Simulation summary

According to r²SCAN+rVV10, CuSe2Br6 in #2 has a volume of 29.2 Å³ per atom.

According to HSEsol, AuKS2 in #13 has a volume of 30.5 Å³ per atom.

At the PBE level, LaK3F6 in #14 shows a volume of 20.9 Å³ per atom.

According to r²SCANh, NaNO2 in Imm2 has a volume of 12.9 Å³ per atom. In the lab, it shows a volume of 13.92 Å³/atom (diffraction).

According to r²SCAN+rVV10, MgKSb in #129 has a volume of 31.4 Å³ per atom. Experimentally, it has a volume of 31.65 Å³/atom (diffraction).

At the r2SCAN level, Y2AlGe2 in P4/mbm shows a volume of 21.1 Å³ per atom.

At the r2SCAN level, CuEuSi in #62 shows a volume of 19.1 Å³ per atom.

According to HSE06, TaRb3S4 in #62 has a volume of 33.3 Å³ per atom.

According to PBE+U, rhombohedral bismuth iron oxide has a volume of 12.9 Å³ per atom. In the lab, it shows a volume of 12.40 Å³/atom (10 K, diffraction).

At the r2SCAN level, FeMn8Ge in #129 shows a volume of 13.8 Å³ per atom.

At the r²SCAN+D3 level, Gd6Te2S7 in #162 shows a volume of 25.8 Å³ per atom.

At the r²SCAN+U level, Fe2O3 (iron sesquioxide) in #9 shows a volume of 15.2 Å³ per atom. In experiments on Fe2O3 (R-3c), the volume is 10.09 Å³/atom (diffraction).

At the r2SCAN level, Pd2LaSb2 in #129 shows a volume of 23.0 Å³ per atom.

According to r2SCAN, InPO4 (indium orthophosphate) in #82 has a volume of 17.3 Å³ per atom. As measured, InPO4 (Cmcm) has a volume of 11.75 Å³/atom (diffraction).

At the r²SCAN+U level, MnK2Cl5 in #62 shows a volume of 26.0 Å³ per atom.

According to PBE, MnAlSi in P4/nmm has a volume of 14.0 Å³ per atom.

According to r²SCAN+U, Sr2CrReO6 (strontium chromium rhenium oxide) in #87 has a volume of 11.9 Å³ per atom.

At the r²SCAN+rVV10 level, ZnMn4Zr2N2 in #107 shows a volume of 13.3 Å³ per atom.

According to r2SCAN, Ta4C3N in Pm-3m has a volume of 11.0 Å³ per atom.

According to r2SCAN, Fe2MnS4 in #7 has a volume of 21.5 Å³ per atom.

At the r2SCAN level, CsSc(CO3)2 in R-3m shows a volume of 14.6 Å³ per atom.

At the PBE level, CuTiSi in #129 shows a volume of 14.0 Å³ per atom.

At the r2SCAN level, Co2YSrO6 in #44 shows a volume of 10.8 Å³ per atom.

At the r2SCAN level, Be2Ru2Si in #139 shows a volume of 11.3 Å³ per atom.

At the r2SCAN level, PbCdYb2 in #225 shows a volume of 27.3 Å³ per atom.

According to PBE, Zn2NpSi2 in #139 has a volume of 17.1 Å³ per atom.

At the r2SCAN level, RhAlS3 in #161 shows a volume of 16.8 Å³ per atom.

At the r2SCAN level, Al3CaGeS5 in #164 shows a volume of 22.7 Å³ per atom.

According to r2SCAN, Pt3Y3As2 in #189 has a volume of 20.2 Å³ per atom.

At the r²SCAN+U level, Fe2Bi2CsO7 in #149 shows a volume of 17.3 Å³ per atom.

According to r²SCAN+rVV10, LiReMn2H6 in Fm-3m has a volume of 7.9 Å³ per atom.

According to r2SCAN, RbCaAs in P4/nmm has a volume of 35.0 Å³ per atom.